Simulation summary

Crystal; Symmetry; Case; Theory; Theoretical minimum direct energy gap [eV]; measured
BiCdBaF; P4/nmm, no. 129; -; PBE0@PBE; 1.428; -
half-Heusler BiCoZr; -; -1.5% uniaxial strain along [001], other dimensions held; GW (G0W0@PBEsol); 1.850; -
GeSiN₂O; Cm, no. 8; -; HSE06@PBE; 5.146; -
ZrHfSe₄; -; 2D sheet, +2.4% biaxial strain in its plane; PBEsol; 0.674; -
SnTiCaBaO₆; I4̄, no. 82; on the lattice of BaSrTiSnO6; PBE; 2.769; -
PdSr₂O₃; Immm, no. 71; -; HSE06@PBE; 2.234; -
AlSb; F-43m; -; GW (G0W0@LDA); 2.094; smallest direct gap = 2.32 eV (zincblende, 77 K, optical)
Al₄Zn₃Mg₃N₈; C2, no. 5; -; PBEsol; 2.103; -
cubic InN; -; -4.5% biaxial strain in the (001) plane; HSEsol; 0.300; unstrained InN (zincblende, F-43m): band gap = 0.61 eV (direct)
Zn₂MgO₃; Cm, no. 8; Cm order with 44% unlike pairs; HSE06@PBE; 3.276; Zn2MgO3 (alloy, P63mc): band gap = 3.99 eV (film, optical transmission)
Mg₂HgCdSe₄; Pmm2, no. 25; +3% shear strain between [010] and [100]; HSE06@PBE; 1.712; -
Ga2PAs; Pmn21; +2.4% uniaxial strain along [010]; PBE; 1.010; GaP0.5As0.5 (alloy, F-43m): smallest direct gap = 2.04 eV (polycrystal, 1e+17 carriers per cm³, 300 K, electroreflectance)
V₄SrCs₂O₁₂; P4/mmm, no. 123; -; PBE0; 4.877; -
SiO₂; I4₁/amd, no. 141; +4.5% biaxial strain in the (100) plane, other dimensions held; HSE06@PBE; 7.318; unstrained SiO2 (P42/mnm): optical gap = 8.75 eV (single crystal, 290 K, optical absorption threshold)
Ga₂In₂SSe₃; P3m1, no. 156; +1% biaxial strain in the (0001) plane; HSE06@PBE; 1.097; -
SnPbSSe; Pm; -0.75% uniaxial strain along [010]; GW (G0W0@PBEsol); 1.064; -